LAK gives TaMoCN (P31m) an E_f of -0.6 eV per atom.
r2SCAN+SOC predicts that BaZnGe3 (I4mm) has an E_f of -0.3 eV per atom.
When SnCu2Ni (alloy, Fm-3m) is measured, the formation enthalpy is -56.39 kJ/mol (298 K, tin solution drop calorimetry). DFT (PBEsol) gives SnCu2Ni (P4/mmm) an E_f of -0.1 eV per atom.
r2SCAN meta-GGA predicts that In3NAs2 (I-4m2) has an E_f of -0.1 eV per atom.
AM05 predicts that AgSr2Ba2 (P4/mmm) has an E_f of 0.0 eV per atom.
r2SCAN meta-GGA gives HgLiRbTe2 (I-4m2) an E_f of -0.9 eV per atom.
DFT (PBEsol) gives CuCaBa (P4/nmm) an E_f of 0.0 eV per atom.
DFT-LDA gives Na2SrSiTe4 (I-42m) (remark: doubtful: it includes the strain energy of another functional's geometry) an E_f of -0.8 eV per atom.
HSE06 hybrid DFT gives Tl3Pd2 (P-3m1) an E_f of -0.3 eV per atom.
rMS-RPBEl gives CsRbPb2I6 (Pmn21) an E_f of -1.0 eV per atom.
r2SCAN meta-GGA predicts that GaLiSi (P6_3/mmc) has an E_f of -0.1 eV per atom.
HSE06 hybrid DFT predicts that Ga2ZnMgSr (I-4m2) has an E_f of -0.3 eV per atom.